Computed values

At the DFT-r2SCAN level, monoclinic SnSiGe4C2 in Pm, monoclinic shows an average volume per atom of 16.7 Å³/atom.
At the DFT-PBEsol level, tetragonal Sr3Mg2 in P4/mmm, tetragonal shows an average volume per atom of 38.7 Å³/atom.
According to DFT-PBEsol, rhombohedral Ga4Al2PSb5 in R3, rhombohedral has an average volume per atom of 27.2 Å³/atom.
At the MACE-MPA-0 (machine-learned potential) level, monoclinic Ag2In5Sn in Cm, monoclinic shows an average volume per atom of 24.6 Å³/atom.
According to DFT (LDA), monoclinic CaB2F8 in C2/m, monoclinic has an average volume per atom of 10.5 Å³/atom. Experimentally, CaB2F8 (Pbca) has a volume of 12.56 Å³/atom (diffraction).
At the DFT-r2SCAN level, B2 KF shows an average volume per atom of 16.1 Å³/atom. As measured, KF (Fm-3m) has a volume of 19.11 Å³/atom (diffraction).
According to DFT-HSE06, ScCuSe2 in P3m1 has an average volume per atom of 21.2 Å³/atom.
At the MACE-MPA-0 (machine-learned potential) level, triclinic SrAs2Se3S in P1, triclinic shows an average volume per atom of 29.8 Å³/atom.
At the DFT-PBEsol level, monoclinic MgZn2V2O8 in C2/m, monoclinic shows an average volume per atom of 11.0 Å³/atom.
At the DFT-PBEsol level, trigonal KScSe2 in P-3m1, trigonal shows an average volume per atom of 25.6 Å³/atom.
According to DFT-r2SCAN, Ti3Pt4Bi4 in I-42m has an average volume per atom of 22.9 Å³/atom.
At the AM05 level, tetragonal perovskite BaTiO3 shows an average volume per atom of 12.8 Å³/atom. In the lab, BaTiO3 (P4mm) shows a volume of 12.86 Å³/atom (diffraction).